Calculated properties

[r2SCAN+rVV10] 2H-CuInO2 in P63/mmc, (11-20) surface, 6.7 Å film: electron affinity = 4.12 eV
[r2SCAN meta-GGA] HfZr2TiO8 in I-4, In substituting for Hf, 1 in 4: lattice parameter a = 5.043 angstrom, length of lattice vector c = 10.47 angstrom, avg. dopant–NN distance (4 neighbors) = 2.097 angstrom, ΔV/V (per-atom volumes) = 0.679 %
[GGA-PBE] stannite copper cadmium germanium selenide in I-42m, Ge_Cd (q = 0), 32-atom supercell: calculated gap between the highest occupied and lowest unoccupied levels = 0.000 eV
[GGA-PBE] ZrGa2-type TiAl2 (100) surface, slab thickness = 7.8 Å: calculated E_g = 0.00 eV
[PET-OMAD-S (machine-learned potential)] Hf2TiC3 in P-3m1, V_Hf (q = 0), 24-atom cell, chemical potentials of the pure elements: formation enthalpy = 9.39 eV
[GGA-PBEsol] InGa2P2As in P3m1, Si_P (next to 3 Ga and 1 In), x_Si = 12.5%: lattice parameter a = 3.997 angstrom, length of lattice vector c = 9.884 angstrom, avg. dopant–NN distance (4 neighbors) = 2.439 angstrom, ΔV/V (per-atom volumes) = 0.462 %
[DFT-LDA] titanium oxybromide in Pmmn, isolated sheet, 2 monolayers: near-Fermi-level density of states (DOS, window half-width ≈ 0.2 eV) = 0.517 states/eV per atom
[HSE06+D3(BJ)] InGaSb2 in P3m1, (11-20) surface, 9.1 Å film: ionisation energy = 5.12 eV
[HSE06@PBE] stishovite (silica) in P4_2/mnm, P_O, +1% biaxial strain in the (001) plane, 1/16 doping: calculated gap between the highest occupied and lowest unoccupied levels = 2.117 eV, net μ_spin per cell = 1 μ_B, maximum site-projected spin moment = 0.339 μ_B
[r2SCAN meta-GGA] In7AlAs6Sb2 in Pm: calculated gap between the highest occupied and lowest unoccupied levels = 0.000 eV
[GGA-PBEsol] Ga3PSb2 in P3m1, Ga_Sb (q = 0) (site 2 of 2), 24-atom supercell: average outward displacement of the defect's nearest neighbors = -0.149 angstrom, largest displacement of a host atom = 0.155 angstrom
[r2SCAN meta-GGA] AlIn3N4 in Pm-3m (remark: doubtful: the cell and its end members may not have kept one structure): mixing enthalpy with respect to Fm-3m AlN and Fm-3m InN = 209.2 meV per atom
[DFT-LDA] SnGe in Imm2: volume per atom = 27.2 A^3/atom
[GGA-PBEsol] Co3Cu2 in P-3m1, Ru_Co (site 2 of 3), x_Ru = 16.7%: near-Fermi-level density of states (DOS, window half-width ≈ 0.4 eV) = 0.849 states/eV per atom, spin polarization around the Fermi energy = -26.43 %, net μ_spin per cell = 7.016 μ_B, maximum site-projected spin moment = 1.603 μ_B
[SCAN] aluminum: volume per atom = 16.1 A^3/atom; vs experiment: volume = 16.60 Å³/atom (diffraction)
[GGA-PBEsol] TiVO4 in Pmn21, (100) surface, 5.6 Å film: maximum site-projected spin moment = 0.642 μ_B